rev-vdW-DF2 gives BaP2O4H4 [Ccce] (+0.5% uniaxial strain along [001]) a cell volume per atom of 13.3 Å³/atom. In experiments on unstrained BaP2O4H4 (Ccce), the volume is 13.64 Å³/atom (296 K, diffraction).